In experiments on bulk ZrO2 (monoclinic, P21/c), the smallest direct gap is 5.3 eV (electron energy loss spectroscopy). According to HSE, monoclinic zirconium dioxide (010) in P2₁/c (film 7.8 angstroms in thickness) (remark: doubtful: the cell's symmetry or starting geometry may have kept it from a lower structure) has a calculated minimum direct energy gap of 3.123 eV. According to r²SCAN, a neutral vacant strontium site (VSr) in hexagonal Mg₂Sr in P6₃/mmc (periodic cell with 36 atoms) has a mean density of states in a window of roughly ±0.4 eV centred on E_F of 0.657 states/eV per atom. At the PET-OMat-S (machine-learned potential) level, CuPt-ordered In₀.₅Ga₀.₅As (11-20) in R3m (film 8.3 angstroms in thickness) shows an E_surf of 0.4 J/m². According to GGA-PBEsol, neutral aluminum on the arsenic site (AlAs) in tetragonal Al₃As₂Sb in I-4m2 (periodic cell with 30 atoms) has a calculated largest energy gap near the Fermi level of 0.612 eV and a calculated HOMO-LUMO gap of 0.000 eV. According to SevenNet-l3i5 (machine-learned potential), trigonal tin dioxide (0001) in P3₂21 (film 8.5 angstroms in thickness) has an E_surf of 0.4 J/m². At the GGA-PBE level, orthorhombic ordered Hf₀.₅Ti₀.₅Si₂ (010) in Amm2 (film 7.2 angstroms in thickness) shows an E_surf of 1.9 J/m². According to GGA-PBE, a neutral vacant scandium site (VSc) (site 1 of 2) in monoclinic ordered Sc₀.₅In₀.₅N in C2/m (periodic cell with 24 atoms) has a mean outward NN displacement Δr around the defect of 0.158 Å and a largest displacement of a host atom of 0.187 Å. At the PW91 level, Cs2SnPbCl3Br3 in Pm shows a volume of 37 Å3/atom. At the rVV10 level, neutral copper at an interstitial site (Cuᵢ) in hexagonal MoSeTe in P-6m2 (periodic cell with 24 atoms) shows a calculated largest energy gap near the Fermi level of 0.473 eV and a calculated HOMO-LUMO gap of 0.000 eV. In experiments on AlCu (C2/m), the volume is 14.03 Å³/atom (diffraction). According to GGA-PBEsol, AlCu in P4/mmm has a volume of 13 Å3/atom. At the LDA level, the (110) surface of Ru2IrNi2Al5 in P4mm (8.4 Å film) (remark: doubtful: it includes the strain energy of another functional's geometry) shows an E_surf of 2.3 J/m². At the GGA-PBE level, the (001) surface of K2PdF4 in I4/mmm (19.2 Å film) shows an electron work function of 3.0 eV.